Within PBE+D3(BJ), PbPtS4 (P-3m1, No. 164) (on the lattice of SnPtS4) (remark: without LO-TO splitting) is found to have a highest Γ-point phonon frequency of 321 cm⁻¹. Within MACE-MPA-0 (machine-learned potential), CsLiTa2O6 (Fm-3m, No. 225) (remark: without LO-TO splitting) is found to have a highest Γ-point phonon frequency of 838 cm⁻¹. Within MACE-MPA-0 (machine-learned potential), Mg2CdZnO4 (P4/mmm, No. 123) (-1.5% biaxial strain in the (100) plane, other dimensions held) (remark: without LO-TO splitting) is found to have a highest Γ-point phonon frequency of 576 cm⁻¹. Within rigid-ion Morse (force field), SrCuFeO3 (P2/m, No. 10) (remark: doubtful: it relaxed to a cell whose proportions differ from the given one's by over 8%; without LO-TO splitting) is found to have a highest Γ-point phonon frequency of 778 cm⁻¹. Within PET-OMAD-S (machine-learned potential), a two-dimensional (2D) nanosheet of MoSSe (+1% biaxial strain in its plane) (remark: without LO-TO splitting) is found to have a highest Γ-point phonon frequency of 427 cm⁻¹. BaCa2PbO (P4/mmm, No. 123) (+0.5% biaxial strain in the (100) plane) was studied in PBE (remark: without LO-TO splitting), where its highest Γ-point phonon frequency equals 275 cm⁻¹. Within PBE, WRe (Cmmm, No. 65) (remark: without LO-TO splitting) is found to have a highest Γ-point phonon frequency of 199 cm⁻¹. Within PET-OMat-S (machine-learned potential), AgCdN (P63/mmc, No. 194) (remark: without LO-TO splitting) is found to have a highest Γ-point phonon frequency of 350 cm⁻¹. Zr3GeO8 (P4/mmm, No. 123) was studied in rigid-ion Morse (force field) (remark: without LO-TO splitting), where its highest Γ-point phonon frequency equals 935 cm⁻¹. Within LDA, B2 RuTa (remark: without LO-TO splitting) is found to have a highest Γ-point phonon frequency of 142 cm⁻¹. Within AM05, rock salt yttrium phosphide (Fm-3m, No. 225) (remark: without LO-TO splitting) is found to have a highest Γ-point phonon frequency of 255 cm⁻¹. β-GaAlO3 (+2.4% biaxial strain in the (010) plane) was studied in PBE (remark: without LO-TO splitting), where its highest Γ-point phonon frequency equals 735 cm⁻¹. Within LDA, GaP (R-3m) (remark: without LO-TO splitting) is found to have a highest Γ-point phonon frequency of 466 cm⁻¹. Measurements on GaP (F-43m) find a highest zone-centre phonon of 366 cm⁻¹ (300 K, infrared reflectivity). rock salt yttrium monoselenide (+1.2% biaxial strain in the (001) plane) was studied in LDA (remark: without LO-TO splitting), where its highest Γ-point phonon frequency equals 226 cm⁻¹. Within vdW-DF2, HgPbS2 (P4/mmm, No. 123) (remark: without LO-TO splitting) is found to have a highest Γ-point phonon frequency of 157 cm⁻¹. In3Pb2Se2 (R-3m) was studied in MACE-MPA-0 (machine-learned potential) (remark: doubtful: it relaxed to a cell whose proportions differ from the given one's by over 8%; without LO-TO splitting), where its highest Γ-point phonon frequency equals 135 cm⁻¹.